Calculated properties

Crystal, Space group, System, experimental value, Functional, Result
tetragonal ordered SrZn2In0.5Al1.5, "P-4m2, No. 115", "neutral Sr self-interstitial, 30-atom cell", -, r2SCAN+D3(BJ)-ATM, electronic DOS in a window of about ±0.4 eV centered on the Fermi energy 0.350 states/eV per atom
Ti5C4O, Immm, "(001) surface, 7.6 Å film", -, r2SCAN+rVV10, vacuum work function 3.63 eV
cubic AuPdTi6, "Pm-3, No. 200", "neutral Pd vacancy, 32-atom cell, from the pure elements", -, r²SCAN, defect formation enthalpy ΔH_f 4.22 eV
PdRh2S4, I41/amd, "neutral Rh vacancy, 28-atom cell", -, HSE12s, electronic DOS in a window of about ±0.4 eV centered on the Fermi energy 0.407 states/eV per atom
trigonal CdBeSSe, "P3m1, No. 156", -, -, GGA-PBEsol, average volume per atom 20.5 Å3/atom
In3Ga2As3Sb2, Imm2, "(100) surface, 4.3 Å film", -, SOGGA, EA 4.05 eV
tetragonal nickel monoxide, "P4_2/mmc, No. 131", -, NiO (Fm-3m): volume = 9.08 Å³/atom (diffraction), r2SCAN+rVV10, average volume per atom 9.6 Å3/atom
cubic Cs2PoAt6, "Fm-3m, No. 225", "(111) face, 20.7 Å film", -, optB88-vdW, VBM depth below vacuum 5.56 eV